When AgGaSSe (alloy, I-42d) is measured, the band gap is 2.33 eV (nanostructure, UV-vis absorption edge extrapolation). We ran HSE06 on AgGaSSe (I212121) and found that its theoretical max. energy gap near E<sub>F</sub> is 1.833 eV and its theoretical energy separation between the highest filled and lowest empty states is 1.833 eV.